DFT results

r2SCAN predicts that the (010) surface of InGa2P2Sb (Cm) (film thickness 8.2 Å) has an E_vac − E_VBM of 5.3 eV.

PBEsol predicts that a vanadium-on-Nb substitution in Sr3Nb2O7 (I4/mmm) (1 out of 4) (remark: doubtful) has a substitution energy of -0.1 eV.

rev-vdW-DF2 predicts that neutral antisite Al on the Ag sublattice in AgCu2Al2 (P4/mbm) (40-atom simulation cell, with respect to the elemental phases) (remark: doubtful: it includes the strain energy of another functional's geometry) has an energy of formation of 0.4 eV.

rVV10 predicts that YZnPS (R-3m) has a hole conductivity effective mass (directional harmonic mean) of 0.362 mₑ, a G_H of 23.14 GPa, a VRH-averaged elastic modulus E of 59.34 GPa, an elastic stiffness coefficient c11 of 117.1 GPa and an elastic stiffness coefficient c12 of 39.75 GPa.

r²SCAN+SOC gives the (001) surface of LaRhBN (P4/nmm) (22.4 Å film) a near-Fermi-level density of states (DOS, window half-width ≈ 0.2 eV) of 0.222 states/eV per atom.

PBEsol gives a neutral Al monovacancy (next to 2 Al and 3 Ni) in Y3NiAl3 (P-1) (28-atom simulation cell, with respect to the elemental phases) (remark: doubtful: it relaxed to a cell whose proportions differ from the given one's by over 8%) an energy of formation of 2.2 eV.

TM gives Ti4Si2CdSb5 (Amm2) (intermediate pair configuration) a near-Fermi-level density of states (DOS, window half-width ≈ 0.4 eV) of 0.578 states/eV per atom.

r2SCAN predicts that Ca2Ta2Ni11Pd (I4/mmm) has a near-Fermi-level density of states (DOS, window half-width ≈ 0.4 eV) of 0.795 states/eV per atom and an energy of mixing ΔE_mix (reference states: CaTaPd6 and CaTaNi6, both in space group P4/mmm) of 42.28 meV atom⁻¹.

SevenNet-0 (machine-learned potential) gives Zr3TiVAg (I4/mmm) a bulk modulus K of 111 GPa.

r2SCAN predicts that GaAl4Se7 (Pmn21) (remark: doubtful: the average over energy may be far from the value at the Fermi level itself, and can even change the other way) has a near-Fermi-level density of states (DOS, window half-width ≈ 0.4 eV) of 0.229 states/eV per atom.

r2SCAN gives a Fe-on-vanadium substitution in L12 VRh3 (1 out of 8) a substitution energy of 1.1 eV.

HSE06 gives a Bi-on-Pb substitution in pyrite-type PbO2 (1 out of 16) a calculated energy gap between occupied and unoccupied states of 0.000 eV.

r2SCAN predicts that RbCuO2 (P21/m) has a cell volume per atom of 19 Å3/atom. As measured, RbCuO2 (Cmcm) has a volume of 19.50 Å³/atom (diffraction).

PBEsol predicts that a Pd-on-Ni substitution in Ti4Pt3NiGe4 (R3m) (1 out of 4) has a calculated largest eigenvalue gap in the neighborhood of the Fermi level of 0.797 eV and a calculated energy gap between occupied and unoccupied states of 0.797 eV.

r2SCAN predicts that the (100) surface of Cs2RhF4Cl2 (I4/mmm) (3.5 Å film) has a calculated electronic band gap of 0.6 eV.

r²SCAN-L predicts that a Ta-on-Zr substitution (12-fold site) in Zr5Te4 (I4/m) (doped with 6.67% tantalum) has a near-Fermi-level density of states (DOS, window half-width ≈ 0.4 eV) of 0.615 states/eV per atom.

WC predicts that Nb substituting for Sn in TlHSnF6 (P1) (1 in 4) (remark: doubtful: it includes the strain energy of another functional's geometry) has a substitution energy of -3.1 eV.

r2SCAN predicts that a 2D sheet of Sn2S3Te has an E_vac − E_CBM of 5.3 eV.

LDA gives the (010) surface of MgPt2Si2 (C2/m) (13.7 Å film) a vacuum work function of 4.7 eV.

r2SCAN gives an Ag-on-Au substitution (next to 6 Al and 4 Au) in Au3Al2 (Pnma) (1 out of 24) a near-Fermi-level density of states (DOS, window half-width ≈ 0.4 eV) of 0.225 states/eV per atom.

r2SCAN gives the (101) surface of Rh3Si (I4/mcm) (film thickness 4.3 Å) a near-Fermi-level density of states (DOS, window half-width ≈ 0.2 eV) of 1.256 states/eV per atom.

PBEsol predicts that the (110) surface of Y5Ir4Ni (P4/mmm) (film thickness 7.1 Å) has a near-Fermi-level density of states (DOS, window half-width ≈ 0.2 eV) of 0.597 states/eV per atom.

HSE06 gives Hf2Mo3Si4 (P21/c) a calculated electronic band gap of 0.0 eV.

HSE06 predicts that a S-on-O substitution (2-fold site) in WInO4 (P21/c) (1 out of 16) has a near-Fermi-level density of states (DOS, window half-width ≈ 0.4 eV) of 0.247 states/eV per atom.

HSE06 predicts that Zr2TiPd3GeSi2 (Imm2) has a median photon energy of the optical transitions of 3.221 eV.

HSE06 gives a Sc-on-Cd substitution in zinc-blende CdS (1 out of 16) (remark: doubtful: it includes the strain energy of another functional's geometry) a substitution energy of -1.5 eV.

DD-RSH-CAM predicts that a Pb-on-Ca substitution in CaWO4 (I41/a) (doped with 25% lead) has a calculated largest eigenvalue gap in the neighborhood of the Fermi level of 6.418 eV and a calculated energy gap between occupied and unoccupied states of 6.418 eV.

PBEsol gives a Te-on-Cu substitution (site 2 of 2) in kesterite-type Cu2ZnGeS4 (1 out of 8) (remark: doubtful: the moment doesn't fit the electron count, so bands are partly filled on this k-mesh) a total magnetic moment per cell of 0.706 μ_B and a largest local spin magnetic moment μ_spin of 0.138 μ_B.

N12 predicts that the (100) surface of HfCu4Zn4 (I4/mmm) (film thickness 8.4 Å) has a vacuum work function of 4.2 eV.

HSE06 gives the (11-20) surface of YGaSe2 (R-3m) (4.0 Å film) a surface energy σ of 0.4 J/m^2.

r²SCAN+rVV10 gives a neutral N interstitial defect in CaNi8 (I4/mmm) (27-atom supercell) a near-Fermi-level density of states (DOS, window half-width ≈ 0.4 eV) of 1.032 states/eV per atom, a spin polarization P close to the Fermi level of -62.70 %, a total magnetic moment per cell of 13.38 μ_B and a largest local spin magnetic moment μ_spin of 0.722 μ_B.

r2SCAN predicts that Sr4MoO6 (R-3c) has a lattice constant a of 9.825 angstrom and a lattice parameter c of 11.92 angstrom.